DFT results

CoAgCu3 in R3m, #160, -3% biaxial strain parallel to (0001), zero out-of-plane strain
functional: BEEF-vdW
net magnetization: 0.3 μB per atom

ZrMoS4 in C2/m, #12
functional: MS-PBEl
average DOS within approximately ±0.2 eV of the Fermi level: 0.622 states/eV per atom

CaPb2Hf3O9 in Cmmm, #65, P = 4.5 GPa
functional: r2SCAN
conduction-band effective mass: 0.58 m₀

SnGe3Te4 in Pmmm, at 1 GPa
functional: MACE-MPA-0 (machine-learned potential)
cell volume per atom: 28 A^3/atom

Sn4SiCGe4 in P1, #1, -1% biaxial strain parallel to (001)
functional: r2SCAN
cell volume per atom: 24 A^3/atom

Al6GaP4As3 in R3m, -1.6% biaxial strain in the (0001) plane
functional: r2SCAN
conduction-band effective mass: 0.33 m₀

Co2Ag2Sn3 in Amm2
functional: HSE06
net magnetization: 0.5 μB per atom

Mn2IrRu2PtAl2 in P-4m2, #115
functional: PBEsol
average DOS within approximately ±0.2 eV of the Fermi level: 0.646 states/eV per atom
spin polarisation of the electronic states near the Fermi level: 95.46 %
modulus of rigidity (Hill average): 111.8 GPa
Hill-averaged Young's modulus: 289.6 GPa
elastic constant C11: 414.4 GPa
elastic constant C12: 104.4 GPa

Cd3HgZn4Se8 in R3m, #160
functional: HSE06
ρ_calc: 5.700 g/cm³
mean NN distance: 2.525 Å
cell parameter a: 4.181 Å
unit-cell parameter c: 82.61 Å
⟨d⟩ from the Se site to its 4 NNs: 2.570 Å

A15 Mo3Al, uniaxial strain ∥ [111]: +2%, transverse dimensions constant
functional: r2SCAN
average DOS within approximately ±0.2 eV of the Fermi level: 0.462 states/eV per atom
strain energy: 6.691 meV per atom
σ (uniaxial, tension positive): 7.230 GPa

AuPd3 in Cmmm, #65, P = 3 GPa
functional: HSE06
cell volume per atom: 15 A^3/atom

Ba2SOCl2 in C2
functional: rSCAN
conduction-band effective mass: 1.02 m₀

Ta2Ti2BiSb in I4mm, #107
functional: WC
average DOS within approximately ±0.2 eV of the Fermi level: 0.622 states/eV per atom

zirconium pentatelluride in Cmcm, #63, [001] axis strained uniaxially by +0.75%
functional: rev-vdW-DF2
cell volume per atom: 34 A^3/atom

ScAgHfS4 in Imma, #74, [010] axis strained uniaxially by -3%
functional: HSE06
longest center-to-vertex distance in the Hf coordination polyhedron: 2.552 Å
average lateral strain: 0.984 %

K2FeRuO6 in R3m, -0.5% uniaxial strain along [0001]
functional: PBEsol+DMFT
largest long-lived d-shell local moment in the paramagnetic state: 1.629 μB
max. instantaneous d moment: 2.248 μB

Sn4AlC2Se in P-6m2, #187
functional: r2SCAN
ρ_calc: 6.699 g/cm³
mean NN distance: 2.565 Å
cell parameter a: 3.567 Å
unit-cell parameter c: 13.61 Å
⟨d⟩ from the Sn site to its 3 NNs: 2.452 Å

tungsten disulfide in P-6m2, #187, P = 2 GPa
functional: vdW-DF-cx
computed band-gap energy: 1.0 eV
measured: WS2 (P-6m2): band gap 2.38 eV (film, 1 layer, 300 K, scanning tunnelling spectroscopy)

Rb2MnCl6 in Fm-3m, spins up-up-down-down
functional: DD-r²SCANH
computed band-gap energy: 3.2 eV

Cu2ZnGeSe4 in Ama2
functional: HSE06
computed band-gap energy: 0.8 eV
measured: Cu2ZnGeSe4 (tetragonal): band gap 1.63 eV

Y6Ag4AlGa in C2/m, #12, +2.4% biaxial strain parallel to (010)
functional: r2SCAN
cell parameter a: 15.72 Å
cell parameter along the b axis: 5.008 Å
unit-cell parameter c: 9.064 Å
ρ_calc: 6.039 g/cm³
mean NN distance: 3.094 Å
minimum first-shell distance around Y: 3.063 Å

LaAg2Pb2 in I4/mmm, #139
functional: r2SCAN
cell volume per atom: 27 A^3/atom

BaPt2Ge in P63/mmc, #194
functional: HSE06
computed band-gap energy: 0.0 eV

Zr2CdAl in P4/mmm, #123, at the lattice parameters of Zr2ZnAl
functional: HSE06
average DOS within approximately ±0.2 eV of the Fermi level: 0.598 states/eV per atom
average Fermi velocity: 5.060 10⁵ m/s